DFT results

[DFT (PBEsol)] RbO3Cl (R3m, rhombohedral) (remark: without LO-TO splitting): highest zone-center phonon frequency = 898 cm⁻¹
[DFT (PBEsol)] β-lithium nitride (P6_3/mmc, hexagonal), uniaxially strained by -3% along [1-100]: bulk modulus = 73 GPa
[DFT (PBEsol)] marcasite-type ruthenium diarsenide (Pnnm, orthorhombic): volume = 17 Å³ per atom [experimental value: volume 16.61 Å³/atom (diffraction)]
[DFT (PBEsol)] InGaAl2N4 (P-42m, tetragonal): transverse speed of sound in a polycrystal = 4.236 km/s, elastic Debye temperature = 616.7 K
[WC] beta-tin, +2.4% (001) biaxial strain: calculated band gap = 0.0 eV [experimental value: unstrained Sn (I41/amd): band gap 0 eV (a metal, no gap)]
[HSE06@PBE] LiYSe2 (R-3m, rhombohedral): calculated band gap = 2.3 eV
[GFN1-xTB (tight binding)] moissanite-6H (silicon carbide), uniaxially strained by +1.5% along [0001]: mean electron effective mass = 0.62 electron masses [experimental value: unstrained SiC (6H, P63mc): electron mass 0.69 m_e]
[r2SCAN meta-GGA] TiTaAl2 (Pmmm, orthorhombic): volume = 16 Å³ per atom
[PBEsol on HSE06 bands + spin-orbit coupling] MgZnO2 (R-3m), -0.8% uniaxial strain along [1-100]: electron mobility at 300 K (mean over directions) = 233.0 cm²/(V s), electron mobility at 300 K (along the stress) = 225.2 cm²/(V s), electron mobility at 300 K (across the stress, on average) = 236.9 cm²/(V s)
[DFT (PBEsol)] HgCdS2 (R3m, rhombohedral) (remark: without LO-TO splitting): highest zone-center phonon frequency = 291 cm⁻¹
[PET-OMAD-S (machine-learned potential)] Al2AsP (R-3m) (remark: without LO-TO splitting): highest zone-center phonon frequency = 322 cm⁻¹
[r2SCAN meta-GGA] rock-salt HfN (Fm-3m), at 5 GPa: volume = 11 Å³ per atom [experimental value: HfN (Fm-3m) at ambient pressure: volume 11.53 Å³/atom (diffraction)]